Computed values

tetragonal Na2UF8 (I4/mmm) (+3.6% isotropic strain within the (001) plane) was studied in GGA-PBEsol, where its mh* (harmonic average over directions) equals 4.745 m_0, its strain energy Es equals 3.666 meV atom⁻¹ and its ⟨σ∥⟩ (tension positive) equals 1.025 GPa.
Within GGA-PBEsol, tetragonal YScPt2 (P4/mmm) (remark: without LO-TO splitting) is found to have a maximum zone-center phonon frequency (no LO-TO splitting) of 258 cm⁻¹.
hexagonal BaP (P-6m2) was studied in HSE, where its computed energy gap equals 1.21 eV.
trigonal SrBi2O6 (P-31m) (under 7.5 GPa) was studied in HSE, where its cell length a equals 5.491 angstrom, its c-axis lattice parameter equals 5.069 angstrom, its crystallographic density Dx equals 7.547 g/cm^3, its average nearest-neighbour interatomic distance equals 2.120 angstrom, its d_min(Sr–first shell) equals 2.470 angstrom and its longest center-to-vertex distance in the Sr coordination polyhedron equals 2.470 angstrom. In the lab, SrBi2O6 (P-31m) at ambient pressure shows a = 5.541, c = 5.34 Å (diffraction).